Q: What does Boltzmann equation in r2SCAN give for CdZnTe2 (I-42d, no. 122)?
A: The share of the lattice thermal conductivity that is tunnelling between modes at 300 K by the Boltzmann equation in r2SCAN is 1.92 %, the ratio of the best direction's lattice thermal conductivity to the worst's at 300 K by the Boltzmann equation in r2SCAN is 1.09, the lattice thermal conductivity in its worst direction at 300 K by the Boltzmann equation in r2SCAN is 5.20 W/(m K), the mean width of the phonons, as a share of their frequency, at 300 K by the Boltzmann equation in r2SCAN is 1.36 % and the mean lattice thermal conductivity at 300 K by the Boltzmann equation in r2SCAN is 5.51 W/(m K).
Experiment gives Cd0.5Zn0.5Te (alloy, F-43m) a thermal conductivity of 2.473 W/(m K) (295 K, photopyroelectric diffusivity and effusivity).

Q: What does Boltzmann equation in r2SCAN+rVV10 give for BaCaMgSb2 (Cmc21, no. 36)?
A: The share of the lattice thermal conductivity that is tunnelling between modes at 300 K by the Boltzmann equation in r2SCAN is 4.01 %, the ratio of the best direction's lattice thermal conductivity to the worst's at 300 K by the Boltzmann equation in r2SCAN is 1.68, the lattice thermal conductivity in its worst direction at 300 K by the Boltzmann equation in r2SCAN is 1.67 W/(m K), the mean width of the phonons, as a share of their frequency, at 300 K by the Boltzmann equation in r2SCAN is 1.39 % and the mean lattice thermal conductivity in r2SCAN with dispersion forces at 300 K is 2.16 W/(m K).

Task: estimate the Boltzmann equation in r2SCAN result for CaAg2SnS4 (P-42m, no. 111).
Answer: share of the lattice thermal conductivity that is tunnelling between modes at 300 K by the Boltzmann equation in r2SCAN 22.37 %, ratio of the best direction's lattice thermal conductivity to the worst's at 300 K by the Boltzmann equation in r2SCAN 1.37, lattice thermal conductivity in its worst direction at 300 K by the Boltzmann equation in r2SCAN 0.57 W/(m K), mean width of the phonons, as a share of their frequency, at 300 K by the Boltzmann equation in r2SCAN 5.91 % and mean lattice thermal conductivity at 300 K by the Boltzmann equation in r2SCAN 0.71 W/(m K)

Q: What does Boltzmann equation in r2SCAN+rVV10 give for Y3ScO6 (R-3, no. 148)?
A: The share of the lattice thermal conductivity that is tunnelling between modes at 300 K by the Boltzmann equation in r2SCAN is 4.00 %, the ratio of the best direction's lattice thermal conductivity to the worst's at 300 K by the Boltzmann equation in r2SCAN is 1.12, the lattice thermal conductivity in its worst direction at 300 K by the Boltzmann equation in r2SCAN is 12.42 W/(m K), the mean width of the phonons, as a share of their frequency, at 300 K by the Boltzmann equation in r2SCAN is 1.30 % and the mean lattice thermal conductivity at 300 K by the Boltzmann equation in r2SCAN is 13.45 W/(m K).

Q: What does Boltzmann equation in r2SCAN+rVV10 give for NdYBr3 (C2/m, no. 12)?
A: The share of the lattice thermal conductivity that is tunnelling between modes at 300 K by the Boltzmann equation in r2SCAN is 3.53 %, the ratio of the best direction's lattice thermal conductivity to the worst's at 300 K by the Boltzmann equation in r2SCAN is 3.85, the lattice thermal conductivity in its worst direction at 300 K by the Boltzmann equation in r2SCAN is 1.06 W/(m K), the mean width of the phonons, as a share of their frequency, at 300 K by the Boltzmann equation in r2SCAN is 1.28 % and the mean lattice thermal conductivity in r2SCAN with dispersion forces at 300 K is 2.52 W/(m K).

Task: estimate the Boltzmann equation in r2SCAN+rVV10 result for CdAs2 (I4122, no. 98).
Answer: share of the lattice thermal conductivity that is tunnelling between modes at 300 K by the Boltzmann equation in r2SCAN 2.53 %, ratio of the lattice thermal conductivity in r2SCAN with dispersion forces at 300 K in the best direction to that in the worst 2, lattice thermal conductivity in r2SCAN with dispersion forces at 300 K in the worst direction 2.73 W/(m K), mean width of the phonons, as a share of their frequency, in r2SCAN with dispersion forces at 300 K 1.8 % and mean lattice thermal conductivity at 300 K by the Boltzmann equation in r2SCAN 3.64 W/(m K)

Q: What does Boltzmann equation in r2SCAN give for Zn3V2O8 (Cmce)?
A: The share of the lattice thermal conductivity that is tunnelling between modes at 300 K by the Boltzmann equation in r2SCAN is 16.72 %, the ratio of the best direction's lattice thermal conductivity to the worst's at 300 K by the Boltzmann equation in r2SCAN is 1.26, the lattice thermal conductivity in its worst direction at 300 K by the Boltzmann equation in r2SCAN is 3.05 W/(m K), the mean width of the phonons, as a share of their frequency, in r2SCAN at 300 K is 3.9 % and the mean lattice thermal conductivity in r2SCAN at 300 K is 3.32 W/(m K).

Q: What does Boltzmann equation in r2SCAN give for YZnAsO (P4/nmm, no. 129)?
A: The share of the lattice thermal conductivity that is tunnelling between modes at 300 K by the Boltzmann equation in r2SCAN is 2.99 %, the ratio of the best direction's lattice thermal conductivity to the worst's at 300 K by the Boltzmann equation in r2SCAN is 2.16, the lattice thermal conductivity in its worst direction at 300 K by the Boltzmann equation in r2SCAN is 3.04 W/(m K), the mean width of the phonons, as a share of their frequency, at 300 K by the Boltzmann equation in r2SCAN is 2.40 % and the mean lattice thermal conductivity in r2SCAN at 300 K is 5.39 W/(m K).